## rhombohedral BiRuO₃ (R3c, #161), -4.5% [0001] uniaxial strain, lateral dimensions fixed
DFT (PBEsol) results
density of states within about 0.2 eV of the Fermi energy: 0.537 states/eV per atom
elastic strain energy: 20.84 meV per atom
uniaxial stress σ (positive in tension): -13.25 GPa

## rhombohedral Al₄PAs₂Sb (R3m, #160)
DFT (PBE) results
heat of formation: -0.40 eV atom⁻¹

## tetragonal Na₃HI₂ (P4/mmm, #123)
PBE+D3(BJ) results
heat of formation: -0.96 eV atom⁻¹

## monoclinic Al₃As₂Sb (Cm, #8)
DFT-LDA results
remark: doubtful
harmonic mean of the directional hole effective masses: 0.227 m_0

## monoclinic GaInO₃ (Cm, #8)
PBE0@PBE results
calculated VBM–CBM gap: 3.40 eV
lab value: GaInO3 (β-Ga2O3 type, C2/m): band gap 3.3 eV (approximate)

## Ag3CuNi2Sn2 (Pm)
vdW-DF-cx results
density of states within about 0.2 eV of the Fermi energy: 0.452 states/eV per atom

## trigonal MgZnSe₂ (P3m1, #156)
HSE06@PBE results
calculated VBM–CBM gap: 2.66 eV

## ZrTiGe2Si2 (F222)
DFT-LDA results
density of states within about 0.2 eV of the Fermi energy: 0.351 states/eV per atom

## tetragonal Mn₂CuAuIn₈ (P422, #89)
PW91 results
magnetization M: 0.02 Bohr magnetons per atom

## hexagonal rhenium trioxide (P6₃22, #182)
DFT-LDA results
volume: 11.3 Å³ per atom
lab value: ReO3 (Pm-3m): volume 13.02 Å³/atom (diffraction)

## FeNi3CuAl3 (P4mm)
WC results
density of states within about 0.2 eV of the Fermi energy: 0.513 states/eV per atom

## orthorhombic SnGeSi₂O₈ (Imm2, #44), (100) biaxial strain, ε = +2.4%
SevenNet-l3i5 (machine-learned potential) results
elastic strain energy: 18.84 meV per atom
average in-plane stress (σ_xx + σ_yy)/2 (tensile > 0): 12.55 GPa